Pb2 S1 Se1 [C2/m] by PET-OMat-S (machine-learned potential) -> min. optical phonon freq. at Γ (imag. as negative) 19.53 cm⁻¹
Ga1 In2 S3 Se1 [P3m1], at 1.5 GPa by PBE+D3 -> density of states N(E) averaged over approximately E$_{F}$ ± 0.2 eV 0.433 states/eV per atom
β-Y$_{2}$Si$_{2}$O$_{7}$, +0.8% biaxial strain in the (100) plane by MACE-MPA-0+D3(BJ) (machine-learned potential) -> mean atomic volume 13.3 Å^3/atom; vs observed: unstrained Y2Si2O7 (C2/m): volume = 12.92 Å³/atom (280 K, diffraction)
orthorhombic PtSi [Pnma] by PBEsol -> lattice constant a 5.585 Å, lattice parameter b 3.608 Å, length of lattice vector c 5.913 Å, crystal density 12.44 g/cm^3, average nearest-neighbor distance 2.422 Å, smallest first-neighbour distance of silicon 2.422 Å; vs observed: a = 5.595, b = 3.603, c = 5.932 Å (diffraction, on the paper's own axes), density = 12.4 g/cm³ (MnP type)
TaAsBr [R3m], at 1 GPa by optB88-vdW -> mean atomic volume 21.5 Å^3/atom
wurtzite ZnS [P63mc] by revPBE -> mean atomic volume 21.2 Å^3/atom; vs observed: volume = 19.81 Å³/atom (diffraction)
C1 Hf1 N4 V4 [R3m] by r2SCAN -> density of states N(E) averaged over approximately E$_{F}$ ± 0.2 eV 0.652 states/eV per atom
As1 Ga1 In1 P1 [Cm] by PBEsol -> mean atomic volume 24.0 Å^3/atom
Si [C2/m] by GFN1-xTB (tight binding) -> calculated E$_{g}$^dir 0.439 eV; vs observed: Si (Fd-3m): smallest direct gap = 3.5 eV (single crystal, approximate)
In2ScGaO6 [R3], -2.4% uniaxial strain along [11-20], other dimensions held by PBE -> average nearest-neighbor distance 2.027 Å, smallest first-neighbour distance of gallium 1.957 Å, d$_{max}$ from Ga to its first coordination shell 2.115 Å
Ga8 Ge1 O16 Sn1 [P-1] by MACE-MPA-0+D3(BJ) (machine-learned potential) -> bulk modulus B$_{0}$ 147 GPa
pyrophanite (MnTiO$_{3}$) [R-3], -4.5% biaxial strain in the (0001) plane, other dimensions held by rigid-ion Morse (force field) -> E$_{strained}$ − E$_{unstrained}$ 64.75 meV per atom, mean in-plane stress (negative in compression) -22.62 GPa
Sc2AlGa3N6 [P2/m] by PBEsol -> G$_{Hill}$ 133.3 GPa, modulus of elasticity (Hill average) 333.4 GPa, Poisson's ratio (Voigt–Reuss–Hill average) 0.250, speed of sound (longitudinal, polycrystalline) 8.359 km s⁻¹, shear sound speed (polycrystalline) 4.824 km s⁻¹
Cu2CoNi [P2/m] by PBEsol (remark: doubtful: it includes the strain energy of another functional's geometry) -> ΔE$_{f}$ 0.17 eV atom⁻¹
Ta3 W4 [I4mm] by r2SCAN -> density of states N(E) averaged over approximately E$_{F}$ ± 0.2 eV 0.706 states/eV per atom
Mo1 Ru6 W1 [P-6m2] by PBE -> lattice constant a 5.499 Å, length of lattice vector c 4.361 Å, crystal density 12.89 g/cm^3, average nearest-neighbor distance 2.696 Å, smallest first-neighbour distance of molybdenum 2.695 Å, d$_{max}$ from Mo to its first coordination shell 2.749 Å
Lu1 O3 Y1 [P3m1], at 10 GPa by PBEsol -> mean atomic volume 12.0 Å^3/atom
O6 Pb1 Sn1 Sr2 [P4/mmm] by SevenNet-l3i5 (machine-learned potential) -> ΔE$_{f}$ -1.88 eV atom⁻¹
Cd1 Mg2 O4 Zn1 [P4mm] by SevenNet-l3i5 (machine-learned potential) -> min. optical phonon freq. at Γ (imag. as negative) 83.28 cm⁻¹
C2 Si1 Ti1 [P3m1] by PBEsol (remark: doubtful) -> conduction-band effective mass 0.75 m₀
Al1 Co4 Ge1 [P-6m2] by SevenNet-l3i5 (machine-learned potential) -> G$_{Hill}$ 61.16 GPa, modulus of elasticity (Hill average) 166.1 GPa, C$_{11}$ 317.4 GPa, C$_{12}$ 183.7 GPa, C$_{13}$ 96.68 GPa, C$_{33}$ 364.2 GPa
Cd5 S1 Se4 [Immm] by r2SCAN -> mean atomic volume 22.5 Å^3/atom
B1 Ga1 P1 Sb1 [R3m] by PBE -> shear sound speed (polycrystalline) 3.542 km s⁻¹, Θ$_{D}$ (elastic) 431.2 K
Nb1 P1 [I4$_{1}$md], -3% biaxial strain in the (001) plane by PBE -> min. optical phonon freq. at Γ (imag. as negative) 181.6 cm⁻¹